- BaCdPF in P4/nmm, (100) face, 6.4 Å slab: BLYP computed E_gap 0.87 eV
- α-germanium selenide, two-dimensional crystal, 1-layer slab: DFT-LDA electron affinity χ 3.95 eV; vs observed: GeSe (Pnma): electron affinity = 4.27 eV (ionisation energy less the band gap)
- lanthana in C2/m, Ba_{La}, doped with 25% barium and biaxially strained by -4.5% in the (11-20) plane: DFT (PBEsol) total magnetization of the cell 1 μB, largest atomic spin magnetic moment 0.265 μB
- zirconium nitride, (10-10) thin film, slab thickness of about 8 Å: DFT (PBE) lattice constant a 3.193 Å, unit-cell parameter b 5.493 Å, average nearest-neighbor distance 2.243 Å, out-of-plane distance between the outermost atoms 6.915 Å
- InAlGa2O6 (indium aluminum gallium oxide) in R3: DFT (PBE) lattice constant a 5.132 Å, length of lattice vector c 13.82 Å, crystal density 5.961 g/cm3, average nearest-neighbor distance 1.956 Å, average distance from Ga to its 6 nearest neighbors 2.050 Å
- W2S5O in I4/mmm: r2SCAN meta-GGA formation energy from the elements -0.37 eV per atom
- SiH in P-3m1, two-dimensional crystal, layer count 2: PBE0@PBE electron affinity χ 2.34 eV
- Sc6AlInN8 (scandium aluminum indium nitride) in Cm: DFT (PBE) (remark: doubtful: it includes the strain energy of another functional's geometry) mixing energy relative to Sc3InN4 and Sc3AlN4 in the C2/m structure -0.015 meV/atom
- WMoS2Se2 in Cm: PET-OMAD-S+D3(BJ) (machine-learned potential) formation energy from the elements -0.85 eV per atom
- wurtzite cadmium telluride, (10-10) face, 8.1 Å slab: r²SCAN+D4 valence band maximum below the vacuum level 5.54 eV; vs observed: CdTe (F-43m): ionisation energy = 5.7 eV
- C54 titanium disilicide in Fddd, (010) face, 10.3 Å slab: AM05 computed E_gap 0.00 eV; vs observed: bulk TiSi2 (Fddd): band gap = 0 eV (a metal, no gap)
- LaLuY2O6 (lanthanum lutetium yttrium oxide) in Cm: MACE-MPA-0+D3(BJ) (machine-learned potential) cell volume per atom 14.0 Å³ per atom
- VSi2, (001) film, about 10 Å thick: SCAN density of states within about 0.2 eV of the Fermi energy 0.736 states/eV per atom
- CaCdBi4O12 (calcium cadmium bismuth oxide) in Pm: MACE-MPA-0 (machine-learned potential) cell volume per atom 15.0 Å³ per atom
- tantalum carbide in Immm: rSCAN density of states within about 0.4 eV of the Fermi energy 0.296 states/eV per atom
- ordered Hf0.5Zr0.5O2 in P2_1/m: SevenNet-l3i5 (machine-learned potential) formation energy from the elements -3.40 eV per atom
- alpha-tin, (001) face, hydrogen-terminated film, 16.4 Å thick: DFT (PBEsol) distance between the slab's top and bottom atomic planes, not counting H 14.57 Å, shortest distance between non-H atoms 2.808 Å
- CaLi2 intermetallic in I4/mmm, (100) face, 17.1 Å slab: DFT (PBE) density of states within about 0.2 eV of the Fermi energy 0.821 states/eV per atom
- MgIn intermetallic in P4/mmm, (110) face, 13.9 Å slab: DFT (PBE) average nearest-neighbor distance 3.172 Å, slab thickness between the outermost nuclei 11.84 Å, shortest nearest-neighbor distance 3.157 Å
- WTaSeTe3 in P3m1, substitutional vanadium impurity at the tungsten site, sublattice concentration 1/4: MACE-MPA-0 (machine-learned potential) (remark: doubtful: it includes the strain energy of another functional's geometry) substitutional energy -0.39 eV
- HfSSe in P-3m1, Ge_{Hf} (next to 6 S), sublattice concentration 1/8: PBE+D3(BJ) total magnetization of the cell 0.080 μB, largest atomic spin magnetic moment 0.012 μB
- Sn2Ge5Si5 in Pm, neutral H_{i}, 24-atom supercell, referenced to the pure elements: DFT-LDA (remark: doubtful) energy of formation 1.08 eV
- HfWO5 (hafnium tungsten oxide) in Pmm2, N_{O} (site 3 of 6), 5% N-doped: DFT (PBEsol) computed largest gap near EF 0.328 eV, computed occupied-unoccupied gap 0.000 eV
- silver nitrite in Imm2: PBE+D3(BJ) lattice constant a 3.318 Å, unit-cell parameter b 6.632 Å, length of lattice vector c 5.091 Å, crystal density 4.561 g/cm3, average nearest-neighbor distance 1.499 Å, mean interlayer distance 3.316 Å; vs observed: a = 3.528, b = 6.172, c = 5.181 Å (diffraction, on the paper's own axes), density = 4.453 g/cm³ (orthorhombic, 299 K)
- ordered GaP0.8Sb0.2 in I-4m2: DFT (PBEsol) cell volume per atom 21.6 Å³ per atom
- ordered Ge0.5Sn2.5N4 in F-43m: r2SCAN meta-GGA computed largest gap near EF 0.807 eV, computed occupied-unoccupied gap 0.807 eV
- super-Cmcm indium antimonide, neutral Va_{In} (site 1 of 2), in the indium-rich limit, using a cell of 24 atoms: BLYP (remark: doubtful: it includes the strain energy of another functional's geometry) energy of formation -0.04 eV
- NaNbO3 in R3c: DFT (PBE) computed E_gap 2.68 eV; vs observed: NaNbO3 (Pbcm): band gap = 3.4 eV (photoconductivity)
- ordered WSe1.25S0.75 in Cm, P_{S} (site 1 of 3), sublattice concentration 1/6: DFT (PBE) computed largest gap near EF 0.531 eV, computed occupied-unoccupied gap 0.000 eV
- ordered Hf0.5Ti0.5N in Pmmn, (010) face, 4.4 Å slab: DFT (PBEsol) average nearest-neighbor distance 2.114 Å, slab thickness between the outermost nuclei 2.364 Å, shortest nearest-neighbor distance 2.112 Å
- Ni2In3 intermetallic in P-3m1, (0001) face, 16.1 Å slab: r²SCAN+SOC (remark: doubtful: it includes the strain energy of another functional's geometry) surface formation energy 1.22 J/m^2
- Se2S7 in P1: PET-OMAD-S+D3(BJ) (machine-learned potential) formation energy from the elements -0.10 eV per atom